We ran HSE06+D3(BJ) on Na₂ZrCl₆ (space group R3̄) and found that its calculated minimum direct band gap is 4.953 eV and its directionally averaged hole effective mass (harmonic mean) is 1.207 m_0.

We ran hybrid DFT (HSE06) on the BeAg₂SnTe₄ (100) surface (space group I4̄2m) (12.1 Å thick) and found that its calculated minimum direct band gap is 1.196 eV.

When BaHOBr (space group Pnma) is calculated with HSEsol+SOC, the calculated minimum direct band gap is 5.454 eV.

When a slab model of the (010) surface of RbAg₂Cl₃ (film thickness ~8 Å, plane indexed on the ordered lattice, Na replacing the outermost Ag atoms) is calculated with DFT (r2SCAN), the calculated minimum direct band gap is 3.587 eV.

When the (11-20) surface of CaCuSb (space group P63/mmc) (4.4 Å film) is calculated with DFT (r2SCAN), the calculated minimum direct band gap is 1.325 eV.

We ran hybrid DFT (HSE06) on the Cs₂SnCl₄Br₂ (100) surface (space group I4/mmm) (15.0 Å thick) and found that its calculated minimum direct band gap is 3.562 eV.

When the stannite CuZn₂InS₄ (100) surface (8.1 Å thick) is calculated with hybrid DFT (HSE06), the calculated minimum direct band gap is 2.531 eV.

We ran TASK on a 2D form of CoAsO₄ (space group C2/m) (4-layer-thick film) and found that its calculated minimum direct band gap is 1.908 eV.

We ran hybrid DFT (HSE06) on In₂BPAs₂ (space group Imm2) (remark: doubtful) and found that its calculated minimum direct band gap is 0.306 eV.

We ran HISS+SOC on Sb₂SSeI₂ (space group Pm) and found that its calculated minimum direct band gap is 1.768 eV and its directionally averaged hole effective mass (harmonic mean) is 0.869 m_0.

We ran hybrid DFT (HSE06) on the (11-20) surface of In4P2AsSb (space group P3m1) (10.7 Å film) and found that its calculated minimum direct band gap is 1.341 eV.

When the (110) surface of Rb2KRhF6 (space group Fm-3m) (9.4 Å film) is calculated with DFT-PBEsol, the calculated minimum direct band gap is 1.698 eV.

We ran GAM on YLuO₃ (space group R3̄) and found that its calculated minimum direct band gap is 4.675 eV.

We ran DFT (r2SCAN) on GaAl₃P₂As₂ (space group P3m1) and found that its calculated minimum direct band gap is 1.834 eV.

When the Hg₂SeTe (110) surface (space group I4̄2d) (6.7 Å thick) is calculated with GW (G0W0@PBEsol), the calculated minimum direct band gap is 1.596 eV.

When WMoSSe₃ (space group P2₁/m) is calculated with HSE06@PBE, the calculated minimum direct band gap is 1.707 eV.

When Hg3Zn2Te5 (space group C2) is calculated with HISS, the calculated minimum direct band gap is 1.032 eV.

We ran WC on the SrTiSb₂ (112̄0) surface (space group R3̄m) (8.2 Å thick) (remark: doubtful: the gap is so narrow that the bands may be crossed or inverted) and found that its calculated minimum direct band gap is 0.037 eV.

When the Ga₄BAs₄Sb (112̄0) surface (space group R3m) (7.9 Å thick) is calculated with hybrid DFT (HSE06), the calculated minimum direct band gap is 1.782 eV.

We ran HISS+SOC on the AgPSe (100) surface (space group Pnma) (6.1 Å thick) (remark: doubtful) and found that its calculated minimum direct band gap is 0.393 eV.

When the BiInO₃ (001) surface (space group Pnma) (11.2 Å thick) is calculated with hybrid DFT (HSE06), the calculated minimum direct band gap is 3.415 eV.

When AgHgSI (space group P2₁2₁2₁) is calculated with HSEsol, the calculated minimum direct band gap is 2.457 eV.

We ran DFT-PBEsol on a slab model of the (100) surface of CuGa₂AsTe₂ (ca. 10 Å thick, in the ordered crystal's own setting) (remark: doubtful: the gap is so narrow that the bands may be crossed or inverted) and found that its calculated minimum direct band gap is 0.016 eV.

We ran HSE12s on UB₂O₆ (space group C2/c) and found that its calculated minimum direct band gap is 5.418 eV.

When the (010) surface of CsBr3 (space group Pnma) (9.8 Å film) is calculated with hybrid DFT (HSE06), the calculated minimum direct band gap is 3.430 eV.

When the ULa₂O₆ (112̄0) surface (space group P3̄m1) (3.9 Å thick) is calculated with hybrid DFT (HSE06), the calculated minimum direct band gap is 3.928 eV.

We ran hybrid DFT (HSE06) on the BeZnSn₂As₄ (100) surface (space group I4̄2m) (11.5 Å thick) and found that its calculated minimum direct band gap is 0.359 eV.

When In₂Ga₄Te₃S₃ (space group Cm) is calculated with rVV10, the calculated minimum direct band gap is 0.721 eV.

When the BaCuBiSe₃ (010) surface (space group P2₁/m) (8.3 Å thick) is calculated with HSEsol, the calculated minimum direct band gap is 1.833 eV.

We ran hybrid DFT (HSE06) on the Mg₂CdZn₂Se₅ (112̄0) surface (space group R3m) (4.1 Å thick) and found that its calculated minimum direct band gap is 3.226 eV.

We ran hybrid DFT (HSE06) on the SrNbNO₂ (100) surface (space group I4cm) (5.5 Å thick) and found that its calculated minimum direct band gap is 3.660 eV. Measurements on bulk SrNbNO2 (alloy, I4/mcm) find a band gap of 1.9 eV (optical absorption edge).

We ran HSEsol on the B₂CS (110) surface (space group I4̄2d) (5.8 Å thick) and found that its calculated minimum direct band gap is 2.155 eV.